{"compound": "ordered In0.5Ga1.5O3", "space_group": "R3", "expt.": "In0.5Ga1.5O3 (alloy, monoclinic beta-Ga2O3 type (dominant), C2/m): band gap 4.55 eV (film)", "method": "PBEsol+D3(BJ)", "theoretical maximum bandgap in the neighbourhood of the Fermi energy [eV]": 2.038, "theoretical E_LUMO − E_HOMO [eV]": 2.038}
{"compound": "KY2CuS4", "space_group": "Cmcm", "system": "As substituting for S (next to 4 Y), 1 in 16", "method": "PBEsol", "remark": "doubtful: the moment doesn't fit the electron count, so bands are partly filled on this k-mesh", "theoretical maximum bandgap in the neighbourhood of the Fermi energy [eV]": 0.742, "theoretical E_LUMO − E_HOMO [eV]": 0.000}
{"compound": "ordered Hf0.75Zr0.25O2", "space_group": "Pmm2", "system": "Bi on the Hf site (site 1 of 2), site fraction 1/6", "method": "HSE06", "theoretical maximum bandgap in the neighbourhood of the Fermi energy [eV]": 3.715, "theoretical E_LUMO − E_HOMO [eV]": 0.920, "net spin magnetization integrated over the cell [Bohr magnetons]": 1, "maximum local spin moment [Bohr magnetons]": 0.144}
{"compound": "chalcopyrite AgGaS2", "space_group": "I-42d", "system": "neutral Ag monovacancy, periodic cell with 32 atoms", "expt.": "undoped AgGaS2 (chalcopyrite, I-42d): band gap 2.69 eV (300 K, direct)", "method": "PBEsol", "theoretical maximum bandgap in the neighbourhood of the Fermi energy [eV]": 1.085, "theoretical E_LUMO − E_HOMO [eV]": 0.000}
{"compound": "MgPb3O4", "space_group": "P4mm", "system": "Tl on the Pb site (site 3 of 3), site fraction 1/12", "method": "LAK", "theoretical maximum bandgap in the neighbourhood of the Fermi energy [eV]": 1.861, "theoretical E_LUMO − E_HOMO [eV]": 0.000}
{"compound": "ZnSiN2", "space_group": "R3m", "system": "neutral N monovacancy (next to 3 Si and 1 Zn), 28-atom supercell, -1.2% in-plane biaxial strain, (0001)-oriented in the ordered crystal's frame", "method": "PBE", "theoretical maximum bandgap in the neighbourhood of the Fermi energy [eV]": 0.515, "theoretical E_LUMO − E_HOMO [eV]": 0.000}
{"compound": "MgZn2O3", "space_group": "P3m1", "expt.": "MgZn2O3 (alloy, P63mc): band gap 3.99 eV (film, optical transmission)", "method": "r2SCAN", "theoretical maximum bandgap in the neighbourhood of the Fermi energy [eV]": 1.685, "theoretical E_LUMO − E_HOMO [eV]": 1.685}
{"compound": "HfZr2S6", "system": "ultrathin sheet", "method": "HSE06", "theoretical maximum bandgap in the neighbourhood of the Fermi energy [eV]": 1.979, "theoretical E_LUMO − E_HOMO [eV]": 1.979}
{"compound": "CuAu-ordered Ga0.5Al0.5N", "system": "Ge on the Ga site, Ge doping level: 12.5%", "method": "PBEsol", "theoretical maximum bandgap in the neighbourhood of the Fermi energy [eV]": 2.678, "theoretical E_LUMO − E_HOMO [eV]": 0.000}
{"compound": "Y2GeSiO7", "space_group": "Cm", "method": "PBE0", "theoretical maximum bandgap in the neighbourhood of the Fermi energy [eV]": 7.046, "theoretical E_LUMO − E_HOMO [eV]": 7.046}
{"compound": "ordered Cd0.75Zn0.25S", "space_group": "P-43m", "system": "neutral Cd monovacancy, periodic cell with 32 atoms", "method": "PBE+D3(BJ)", "remark": "doubtful: the moment doesn't fit the electron count, so bands are partly filled on this k-mesh", "theoretical maximum bandgap in the neighbourhood of the Fermi energy [eV]": 1.391, "theoretical E_LUMO − E_HOMO [eV]": 0.000}
{"compound": "In4Te2SeS", "space_group": "P3m1", "system": "neutral S vacancy, 32-atom cell", "method": "r²SCAN+D4", "theoretical maximum bandgap in the neighbourhood of the Fermi energy [eV]": 0.355, "theoretical E_LUMO − E_HOMO [eV]": 0.355}